{"compound": "Nb2Ta5Te", "space_group": "Pmmm, no. 47", "method": "DFT (r2SCAN)", "theoretical energy band gap [eV]": 0.0}
{"compound": "lanthanum sulfofluoride", "space_group": "P4/nmm, no. 129", "measured": "optical gap 3.0 eV (tetragonal, PbFCl type, diffuse reflectance), band gap 2.71 eV (powder, diffuse reflectance)", "method": "hybrid DFT (HSE06)", "theoretical smallest direct band-gap energy Eg,dir [eV]": 2.41, "theoretical band gap with SOC [eV]": 2.34}
{"compound": "Fe11Si5", "space_group": "Pm-3m, no. 221", "method": "DFT (r2SCAN)", "rigidity modulus [GPa]": 106, "Young modulus [GPa]": 276}
{"compound": "ZnFe3", "space_group": "P4_2/mcm, no. 132", "system": "double counting: fixed, kelvin: 600", "method": "r2SCAN+DMFT at 600 K with a fixed double counting", "relative DMFT spectral weight of the magnetic ions at the poorer gap edge (taken as 0 for no gap or a gap set by a wide band) [%]": 0.00}
{"compound": "pyroxene-type GaBiO3(010)", "method": "DFT (r2SCAN)", "remark": "may be polar", "surface energy [J/m^2]": 2.0}
{"compound": "Al8C3N4", "space_group": "R3m, no. 160", "method": "DFT (r2SCAN)", "rigidity modulus [GPa]": 127, "Young modulus [GPa]": 310}
{"compound": "Dy2CdO2B2H8Br2(0001)", "space_group": "P-3, no. 147", "method": "r2SCAN+rVV10", "surface energy [J/m^2]": 0.1}
{"compound": "MoW3C4", "space_group": "P6_3/mmc, no. 194", "method": "DFT (r2SCAN)", "formation energy per atom [eV per atom]": 0.0}
{"compound": "RuPtAs", "space_group": "Fm-3m", "method": "r2SCAN+rVV10", "mean atomic volume [Å^3/atom]": 16}
{"compound": "neodymium oxytelluride", "space_group": "I4/mmm, no. 139", "method": "DFT (r2SCAN)", "rigidity modulus [GPa]": 39, "Young modulus [GPa]": 99}
{"compound": "SnGa3Co4(110)", "space_group": "Im-3m, no. 229", "method": "DFT (r2SCAN)", "remark": "on the CoGa side of (110), with the saddle 0.32 eV below the gas", "kinetic barrier to dissociative adsorption of H2 gas with the r2SCAN meta-GGA [eV]": 0}
{"compound": "Nb2SnS6", "space_group": "P-3m1, no. 164", "method": "r2SCAN+rVV10", "formation energy per atom [eV per atom]": -0.9}
{"compound": "Al8FeTc3", "space_group": "P4/mmm, no. 123", "method": "DFT (r2SCAN)", "total magnetic moment per atom [Bohr magnetons per atom]": 0.2}
{"compound": "Tl23HgP12O42", "space_group": "P1, no. 1", "method": "DFT (r2SCAN)", "mean atomic volume [Å^3/atom]": 17}
{"compound": "Zn2CdMg2S5", "space_group": "Pmm2, no. 25", "method": "a search for surface states (r2SCAN)", "remark": "may differ on a face or cut of like energy", "semilocal-DFT surface bandgap [eV]": 2.56}
{"compound": "Zn2V2O7", "space_group": "P21/c", "method": "hybrid DFT (HSE06)", "theoretical energy band gap [eV]": 4.4}